Computed values

- Zn2Si2PAs3 (space group C2): GW (G0W0@r2SCAN) theoretical smallest direct gap 1.742 eV
- CaScLiS3 (space group C2/m): HSE06 theoretical smallest direct gap 2.527 eV
- BaFCl (space group P4/nmm), on the lattice of EuFCl: DD-PBE0 theoretical smallest direct gap 7.315 eV
- Li2Ca2SbBi (space group P-6m2, no. 187): HSE06 theoretical smallest direct gap 1.621 eV
- ZnH4O2Br2 (space group C2/m): evGW@r2SCAN theoretical smallest direct gap 6.897 eV
- fluorite calcium fluoride: GW (G0W0@r2SCAN) theoretical smallest direct gap 11.14 eV [experiment: smallest direct gap 12.1 eV (far-UV reflectance)]
- Mg2Sn2P3As (space group C2), +1.5% biaxial strain in the (001) plane: HISS theoretical smallest direct gap 2.263 eV, energy relative to the unstrained cell 3.802 meV/atom, mean in-plane stress, positive in tension 1.597 GPa
- Ga2AlP2Sb (space group P3m1), at 1.5 GPa: HSEsol theoretical smallest direct gap 0.530 eV
- arsenopyrite-type iridium pernitride: SCAN+rVV10 theoretical smallest direct gap 1.176 eV
- In2TeS (space group Pmn2_1, no. 31), uniaxial [001] strain of -1%: PBEsol (remark: doubtful: it relaxed to a cell whose proportions differ from the given one's by over 8%) theoretical smallest direct gap 1.023 eV
- InAlP2 (space group R3m), +1% biaxial strain in the (11-20) plane: evGW0@r2SCAN theoretical smallest direct gap 2.222 eV [experiment: Al0.5In0.5P (alloy, F-43m): smallest direct gap 2.61 eV (film, 6e+17 carriers per cm³, p-type cladding layer in laser structure, photoreflectance)]
- Mg2Sc2MoWO8 (space group C2/m, no. 12), at a pressure of 10 GPa: r²SCAN (remark: not the ground state) theoretical smallest direct gap 0.655 eV
- GaAl2As2Sb (space group I-4m2), at 1.5 GPa: HSE06 theoretical smallest direct gap 1.872 eV
- InAl2N3 (space group P-3m1), at 3 GPa: PBEsol theoretical smallest direct gap 3.043 eV
- CsHg2GaSe4 (space group I222, no. 23): HSE06 theoretical smallest direct gap 2.378 eV
- NaAlAsH (space group P6_3mc, no. 186), uniaxial [11-20] strain of -1%: GW (G0W0@r2SCAN) theoretical smallest direct gap 3.912 eV
- w-boron arsenide, under biaxial strain of +1% in the (10-10) plane, other dimensions fixed: DD-r2SCANH theoretical smallest direct gap 2.900 eV [experiment: unstrained BAs (F-43m): smallest direct gap 4.12 eV (298 K, ellipsometry)]
- Al5AsSb4 (space group I-4, no. 82), at a pressure of 0.5 GPa: GW (G0W0@HSE06) theoretical smallest direct gap 2.330 eV
- Pb3Sn2S2Se3 (space group R3m, no. 160), under biaxial strain of -1% in the (11-20) plane: HSE06 theoretical smallest direct gap 0.283 eV, energy relative to the unstrained cell 1.093 meV/atom, mean in-plane stress, positive in tension -0.732 GPa
- TaSbV2O10 (space group Amm2, no. 38): GW (G0W0@r2SCAN) theoretical smallest direct gap 3.482 eV
- Li2TiN2 (space group P-3m1, no. 164): LDA theoretical smallest direct gap 1.502 eV
- Al2B4N5As (space group R3, no. 146): HSE06 theoretical smallest direct gap 4.560 eV
- CdSb2 (space group Pna2_1, no. 33): HSE06 theoretical smallest direct gap 1.181 eV
- Cs2NaInI4 (space group P2/m, no. 10), under biaxial strain of +3% in the (001) plane: r2SCANh theoretical smallest direct gap 3.700 eV
- MgAg2SnS4 (space group P-42m, no. 111): HSE06 theoretical smallest direct gap 1.629 eV
- HgCN2 (space group P21/c), -1.5% biaxial strain in the (010) plane: HSE06 theoretical smallest direct gap 3.316 eV
- RbLiMgSe2 (space group I-4m2, no. 119): SCAN0 theoretical smallest direct gap 4.793 eV
- HgO (space group P3221), +2.4% uniaxial strain along [0001], other dimensions held: B3PW91 theoretical smallest direct gap 3.183 eV
- Cs2Pb2I2Cl3Br (space group Amm2, no. 38), [100], [001] shear strain component = +3.6%: r²SCAN theoretical smallest direct gap 2.096 eV
- Ca2Zn2OSe2F2 (space group I4/mmm, no. 139): LDA theoretical smallest direct gap 2.410 eV
- zincite (zinc oxide), under biaxial strain of -2.25% in the (10-10) plane, other dimensions fixed: DD-r2SCANH theoretical smallest direct gap 3.477 eV [experiment: unstrained ZnO (P63mc): band gap 3.2 eV (300 K)]
- RbAgTe (space group P6_3/mmc, no. 194): SCAN theoretical smallest direct gap 0.665 eV